Simulation summary

| Crystal | Space group | Case | Functional | Remark | Result | observed |
|---|---|---|---|---|---|---|
| MnNbP2 (10-10) | P-3m1 | 8.6 Å thick film | PBE | - | calculated band gap 0.00 eV | - |
| InAlSb2 (11-20) | P3m1 | 11.2 Å thick film | MACE-MPA-0 (machine-learned potential) | - | surface energy 0.40 J/m² | - |
| MgZnO2 | C2/m | Ag dopant on a Zn site (site 2 of 2), sublattice concentration 1/9 | PBEsol | - | lattice constant a 9.971 Å; lattice constant b 2.996 Å; lattice constant c 8.657 Å; mean distance from the doped site to its 6 nearest neighbours 2.258 Å; change in volume per atom 1.764 % | - |
| cubic RbZnF3 | - | - | r²SCAN+D3(BJ) | - | volume 13.7 Å³ per atom | RbZnF3 (P63/mmc): volume 14.50 Å³/atom (diffraction) |
| In3Al2GaSe4Te2 | - | sheet | r2SCAN | - | ionization potential 5.87 eV | - |
| TaVO5 | Pmm2 | N dopant on an O site (site 3 of 6), doped with 10% nitrogen | r2SCAN | doubtful | largest spin moment on one atom 0.712 μB | - |
| Sn3Ge5 | P-43m | - | LDA | - | formation energy 0.05 eV per atom | - |
| Ni3S2 | R32 | (0001) surface, 7.0 Å film | r2SCAN | - | work function 5.35 eV | - |